Crystal  Symmetry  Case  Theory  Remark  Result  observed
MoO12W3  I4mm  -1.5% biaxial strain in the (100) plane  PBEsol  -  c 7.758 Å; mass per unit volume 6.429 g/cc; ⟨dNN⟩ 1.820 Å; distance from molybdenum to the closest atom in its first coordination shell 1.734 Å; longest Mo–neighbour distance in the first coordination sphere 1.899 Å; relative change in the (100) interplanar spacing 0.234 %  -
FeNi6Pt  P4/mmm  +3% uniaxial strain along [100]  PBEsol  -  c 6.991 Å; mass per unit volume 11.15 g/cc; ⟨dNN⟩ 2.450 Å; distance from platinum to the closest atom in its first coordination shell 2.535 Å; longest Pt–neighbour distance in the first coordination sphere 2.576 Å; mean transverse normal strain -1.044 %  -
NaLiTa2O6  R3  -3% biaxial strain in the (10-10) plane  PBE  -  c 13.48 Å; mass per unit volume 7.234 g/cc; ⟨dNN⟩ 1.977 Å; distance from lithium to the closest atom in its first coordination shell 2.097 Å; longest Li–neighbour distance in the first coordination sphere 2.345 Å; relative change in the (10-10) interplanar spacing 1.815 %  -
Cd2SSe  P-4m2  -1% uniaxial strain along [100]  PBEsol  -  c 6.005 Å; mass per unit volume 5.283 g/cc; ⟨dNN⟩ 2.558 Å; distance from cadmium to the closest atom in its first coordination shell 2.536 Å; longest Cd–neighbour distance in the first coordination sphere 2.622 Å; mean transverse normal strain 0.365 %  -
zinc metagermanate ilmenite  -  -0.5% biaxial strain in the (10-10) plane  PBE  -  c 13.98 Å; mass per unit volume 6.027 g/cc; ⟨dNN⟩ 1.924 Å; distance from zinc to the closest atom in its first coordination shell 2.010 Å; longest Zn–neighbour distance in the first coordination sphere 2.018 Å; relative change in the (10-10) interplanar spacing 0.406 %  ZnGeO3 (ilmenite type, high-pressure phase, R-3): a = 4.957, c = 13.86 Å
SeTeZn2  P3m1  +1% biaxial strain in the (10-10) plane  PBE  -  c 6.984 Å; mass per unit volume 5.207 g/cc; ⟨dNN⟩ 2.545 Å; distance from tellurium to the closest atom in its first coordination shell 2.632 Å; longest Te–neighbour distance in the first coordination sphere 2.696 Å; relative change in the (10-10) interplanar spacing -0.734 %  -
Al4N3P  P3m1  -  r2SCAN+D3(BJ)  doubtful: the cell may not be fully relaxed  c 33.26 Å; mass per unit volume 2.150 g/cc  -
MgTiCo6C2  P4/mmm  -2% uniaxial strain along [100]  PBEsol  -  c 7.497 Å; mass per unit volume 7.354 g/cc; ⟨dNN⟩ 1.991 Å; distance from titanium to the closest atom in its first coordination shell 2.529 Å; longest Ti–neighbour distance in the first coordination sphere 2.603 Å; mean transverse normal strain 0.491 %  -
SiO2  P6322  +1.2% biaxial strain in the (10-10) plane  PBE  -  c 8.732 Å; mass per unit volume 2.007 g/cc; ⟨dNN⟩ 1.625 Å; distance from silicon to the closest atom in its first coordination shell 1.625 Å; longest Si–neighbour distance in the first coordination sphere 1.627 Å; relative change in the (10-10) interplanar spacing -0.166 %  unstrained SiO2 (LHP tridymite, P6322): a = 5.05, c = 8.26 Å (high-temperature phase, listed with 400 C); unstrained SiO2 (amorphous, fused quartz fiber): density 2.2 g/cm³
CuAu-type BiLi  -  +1.6% uniaxial strain along [100]  PBEsol  doubtful: the k-mesh, or the interpolation on it, may be too coarse  c 4.160 Å; mass per unit volume 7.783 g/cc; ⟨dNN⟩ 3.141 Å; distance from lithium to the closest atom in its first coordination shell 3.141 Å  unstrained BiLi (tetragonal, P4/mmm): density 7.43 g/cm³ (X-ray); unstrained BiLi (α, tetragonal, P4/mmm): a = 3.361, c = 4.247 Å
CoRh  P-6m2  -2.4% biaxial strain in the (10-10) plane  PBEsol  -  c 4.038 Å; mass per unit volume 11.27 g/cc; ⟨dNN⟩ 2.520 Å; distance from rhodium to the closest atom in its first coordination shell 2.520 Å; longest Rh–neighbour distance in the first coordination sphere 2.640 Å; relative change in the (10-10) interplanar spacing 1.811 %  -
aluminum nitride  -  -1.6% biaxial strain in the (10-10) plane  PBEsol  -  c 4.904 Å; mass per unit volume 3.325 g/cc; ⟨dNN⟩ 1.877 Å; distance from nitrogen to the closest atom in its first coordination shell 1.877 Å; longest N–neighbour distance in the first coordination sphere 1.888 Å; relative change in the (10-10) interplanar spacing 1.065 %  unstrained AlN (P63mc): density 3.257 g/cm³; unstrained AlN (cph, P63mc): a = 3.11, c = 4.965 Å
La2MgO6W  R-3  +3.6% biaxial strain in the (11-20) plane  r2SCAN  -  c 13.34 Å; mass per unit volume 7.567 g/cc; ⟨dNN⟩ 2.077 Å; distance from magnesium to the closest atom in its first coordination shell 2.041 Å; longest Mg–neighbour distance in the first coordination sphere 2.094 Å; relative change in the (11-20) interplanar spacing -4.418 %  -
AgAu2N  P4/mmm  -  PBEsol  -  c 4.331 Å; mass per unit volume 11.29 g/cc; ⟨dNN⟩ 2.111 Å; longest N–neighbour distance in the first coordination sphere 2.166 Å  -
MoSe2Te2W  P-6m2  -1% uniaxial strain along [11-20]  rev-vdW-DF2  -  c 13.64 Å; mass per unit volume 8.434 g/cc; ⟨dNN⟩ 2.635 Å; distance from tellurium to the closest atom in its first coordination shell 2.707 Å; longest Te–neighbour distance in the first coordination sphere 2.713 Å; mean transverse normal strain 0.192 %  -
hcp titanium  -  +3% uniaxial strain along [11-20]  PBEsol  -  c 4.540 Å; mass per unit volume 4.740 g/cc; ⟨dNN⟩ 2.817 Å; distance from titanium to the closest atom in its first coordination shell 2.817 Å; longest Ti–neighbour distance in the first coordination sphere 2.984 Å; mean transverse normal strain -1.065 %  unstrained Ti (P63/mmc): density 4.5 g/cm³ (298 K); unstrained Ti (hcp, P63/mmc): a = 2.95, c = 4.71 Å
Fe4SeTe3  P4mm  -4.5% uniaxial strain along [100]  PBE+D3(BJ)  -  c 12.38 Å; mass per unit volume 7.324 g/cc; ⟨dNN⟩ 2.481 Å; distance from iron to the closest atom in its first coordination shell 2.373 Å; longest Fe–neighbour distance in the first coordination sphere 2.587 Å; mean transverse normal strain 1.915 %  -
Tl3Mg  P63/mmc  -3% uniaxial strain along [11-20]  LDA  -  c 5.403 Å; mass per unit volume 10.52 g/cc; ⟨dNN⟩ 3.201 Å; distance from magnesium to the closest atom in its first coordination shell 3.203 Å; longest Mg–neighbour distance in the first coordination sphere 3.328 Å; mean transverse normal strain 1.420 %  -
HfSi4Ti  Amm2  -  PBEsol  doubtful  c 13.88 Å  -
Cd2Sb2Sr  P-3m1  +2.25% biaxial strain in the (10-10) plane  PBE  -  c 8.072 Å; mass per unit volume 5.703 g/cc; ⟨dNN⟩ 3.014 Å; distance from antimony to the closest atom in its first coordination shell 2.912 Å; longest Sb–neighbour distance in the first coordination sphere 3.459 Å; relative change in the (10-10) interplanar spacing -1.456 %  unstrained Cd2Sb2Sr (P-3m1): a = 4.709, c = 7.822 Å (diffraction)
GeO8SiZr2  I-4  -  PBEsol  doubtful  c 10.51 Å  -
tetragonal sodium niobate  P4/mbm  -1% biaxial strain in the (100) plane  PBEsol  -  c 3.914 Å; mass per unit volume 4.656 g/cc; ⟨dNN⟩ 2.068 Å; distance from niobium to the closest atom in its first coordination shell 1.957 Å; longest Nb–neighbour distance in the first coordination sphere 1.978 Å; relative change in the (100) interplanar spacing 0.597 %  unstrained NaNbO3 (orthorhombic, Pbcm): density 4.55 g/cm³; unstrained NaNbO3 (phase II, tetragonal, P4/mbm): a = 5.564, c = 3.943 Å (873 K)
B2CoFe  I-4m2  +0.5% uniaxial strain along [100]  PBEsol  -  c 14.56 Å; mass per unit volume 7.333 g/cc; ⟨dNN⟩ 1.942 Å; distance from boron to the closest atom in its first coordination shell 1.794 Å; longest B–neighbour distance in the first coordination sphere 1.800 Å; mean transverse normal strain -0.155 %  -
Hf2S3Te  P3m1  -  PBE+D3(BJ)  doubtful  c 12.15 Å  -
Al2NP  R3m  +1.6% uniaxial strain along [1-100]  r2SCAN  -  c 17.33 Å; mass per unit volume 2.711 g/cc; ⟨dNN⟩ 2.027 Å; distance from aluminum to the closest atom in its first coordination shell 1.896 Å; longest Al–neighbour distance in the first coordination sphere 2.104 Å; mean transverse normal strain -0.356 %  -
hexagonal lithium peroxide  -  +1.6% uniaxial strain along [11-20]  PBE  -  c 7.675 Å; mass per unit volume 2.274 g/cc; ⟨dNN⟩ 1.803 Å; distance from oxygen to the closest atom in its first coordination shell 1.549 Å; longest O–neighbour distance in the first coordination sphere 1.549 Å; mean transverse normal strain -0.303 %  unstrained LiO (P63/mmc): density 2.31 g/cm³; unstrained LiO (P63/mmc): a = 3.164, c = 7.724 Å (diffraction)
CaO6SrTiZr  P4/n  +2.4% uniaxial strain along [110]  PBE  -  c 8.073 Å; mass per unit volume 4.631 g/cc; ⟨dNN⟩ 2.100 Å; distance from strontium to the closest atom in its first coordination shell 2.599 Å; longest Sr–neighbour distance in the first coordination sphere 2.844 Å; mean transverse normal strain -0.475 %  -
α-beryllium oxide  -  +1.6% biaxial strain in the (10-10) plane  PBEsol  -  c 4.448 Å; mass per unit volume 2.943 g/cc; ⟨dNN⟩ 1.648 Å; distance from beryllium to the closest atom in its first coordination shell 1.648 Å; longest Be–neighbour distance in the first coordination sphere 1.676 Å; relative change in the (10-10) interplanar spacing -0.762 %  unstrained BeO (P63mc): density 2.9 g/cm³ (discontinuous fibre); unstrained BeO (hexagonal, P63mc): a = 2.698, c = 4.38 Å
B11 ZrAg  P4/nmm  -1% biaxial strain in the (100) plane  r2SCAN  -  c 6.536 Å; mass per unit volume 8.332 g/cc; ⟨dNN⟩ 2.902 Å; distance from zirconium to the closest atom in its first coordination shell 2.930 Å; longest Zr–neighbour distance in the first coordination sphere 3.523 Å; relative change in the (100) interplanar spacing 1.197 %  unstrained ZrAg (P4/nmm): a = 3.468, c = 6.603 Å (diffraction)
Co6Fe2NiSi3  I4/mmm  +1% uniaxial strain along [100]  PBEsol  -  c 16.30 Å; mass per unit volume 7.963 g/cc; ⟨dNN⟩ 2.376 Å; distance from cobalt to the closest atom in its first coordination shell 2.358 Å; longest Co–neighbour distance in the first coordination sphere 2.790 Å; mean transverse normal strain -0.352 %  -
CdH6Zr  R-3m  -  PBEsol  doubtful  c 18.03 Å; ⟨dNN⟩ 1.960 Å  -
MoN2Nb  P-3m1  +1.2% biaxial strain in the (10-10) plane  PBE  -  c 5.830 Å; mass per unit volume 8.466 g/cc; ⟨dNN⟩ 2.207 Å; distance from molybdenum to the closest atom in its first coordination shell 2.197 Å; longest Mo–neighbour distance in the first coordination sphere 2.204 Å; relative change in the (10-10) interplanar spacing -0.852 %  -